Calculated properties

[DD-RSH-CAM] Ba2BiO6Sc [R-3, #148]: computed smallest direct gap = 4.685 eV
[DD-r2SCANH] AsGa4NP2 [I-42m, #121], [110]–[001] shear strain: +3.6%: computed smallest direct gap = 1.486 eV
[PBE0] HfS4Sr2 [I4/mmm, #139]: computed smallest direct gap = 2.280 eV
[B3PW91] orthorhombic Sb2Se3 [Pnma, #62], uniaxial [001] strain of +1%: computed smallest direct gap = 2.027 eV [expt.: unstrained Sb2Se3 (orthorhombic, Pnma): smallest direct gap 1.17 eV (298 K)]
[DSH+SOC] AuGeO5Ta [C2/c, #15], fixed AgGeTaO5 cell: computed smallest direct gap = 3.405 eV
[HSE06+D3] H3ISi [Pmn2_1, #31], under 3 GPa: computed smallest direct gap = 3.675 eV
[DD-RSH-CAM] O4TiZn2 [C2/m, #12], fixed Zn2HfO4 cell: computed smallest direct gap = 5.006 eV [expt.: unstrained O4TiZn2 (cubic inverse spinel, Fd-3m): optical gap 3.56 eV (direct Tauc plot, phase assigned within multiphase powder, diffuse reflectance Tauc plot)]
[GW (G0W0@r2SCAN)] O6Sb2SnSr [R3, #146], under uniaxial strain of +4.5% in the [0001] direction, other dimensions fixed: computed smallest direct gap = 4.944 eV
[r2SCAN] AgLuO2 [P6_3/mmc, #194]: computed smallest direct gap = 2.710 eV
[r2SCANh] Br6PtSe2 [P-1, #2]: computed smallest direct gap = 1.978 eV
[HSE06] cuprite (Cu2O): computed smallest direct gap = 2.047 eV [expt.: band gap 2.16 eV]
[HSE06] Ag2CdS4Zr [I-42m, #121], ε_biax = -0.5% in the (100) plane: computed smallest direct gap = 2.543 eV, energy relative to the unstrained structure = 0.155 meV/atom, avg. in-plane stress (+ = tension) = -0.192 GPa
[HSE06] GeMgS3 [R-3, #148]: computed smallest direct gap = 2.080 eV, directionally averaged hole effective mass (harmonic mean) = 0.630 mₑ
[DD-r2SCANH] AlAuS2 [C2/c, #15]: computed smallest direct gap = 2.321 eV
[PBE0+SOC] Al3B2N5 [R3m, #160]: computed smallest direct gap = 6.059 eV
[HSE06+D3] TiSe2Br2 [C2/m], on the lattice of ZrSe2Br2: computed smallest direct gap = 1.812 eV
[r2SCAN] Ba2SnO4 [Pbam], on the lattice of Ba2PtO4: computed smallest direct gap = 3.209 eV
[PBEsol] CdZn3Te4 [R3m]: computed smallest direct gap = 0.872 eV
[HSE06] GaAl3N4 [P-4m2], -1.2% biaxial strain in the (001) plane: computed smallest direct gap = 4.657 eV [expt.: Al0.75Ga0.25N (alloy, wurtzite, P63mc): band gap 5.25 eV (film, 300 K, deep-UV photoluminescence)]
[HSE06] NOV [P2_1/c, #14]: computed smallest direct gap = 1.679 eV
[MVS] SnGeS4 [I-4], +3% biaxial strain in the (100) plane: computed smallest direct gap = 3.303 eV
[WC] ordered Ge0.5Si0.5O2 [Cmmm, #65]: computed smallest direct gap = 3.188 eV
[DD-RSH-CAM] BiO3Sc [R3c, #161]: computed smallest direct gap = 5.161 eV
[r2SCAN0] Ga3AlP2As2 [Amm2]: computed smallest direct gap = 2.992 eV
[HSE06] H6PdRb2 [Fm-3m, #225], uniaxial [110] strain of +0.8%: computed smallest direct gap = 4.508 eV
[optB88-vdW] Pb4SSe2Te [P2/m, #10]: computed smallest direct gap = 0.439 eV
[optB88-vdW] Se2Zr [R-3m, #166]: computed smallest direct gap = 1.048 eV [expt.: Se2Zr (P-3m1): smallest direct gap 1.61 eV]
[DD-RSH-CAM] HfTi2SiC4 [P3m1], -0.8% biaxial strain in the (0001) plane: computed smallest direct gap = 1.429 eV
[PBEsol] K4Na2AsSb [P-6m2]: computed smallest direct gap = 0.263 eV
[HSE06] Lu2O2Te [P-3m1, #164], ε_biax = +1% in the (10-10) plane: computed smallest direct gap = 0.987 eV, energy relative to the unstrained structure = 2.368 meV/atom, avg. in-plane stress (+ = tension) = 2.085 GPa
[r2SCAN+D3(BJ)] In3N6Sc2Y [C2/m, #12]: computed smallest direct gap = 2.624 eV
[HSE06] β-Ga2O3 [C2/m, #12], (010) in-plane biaxial strain of +3%, no out-of-plane cell relaxation: computed smallest direct gap = 3.657 eV [expt.: unstrained Ga2O3 (β, C2/m): smallest direct gap 4.9 eV (ARPES)]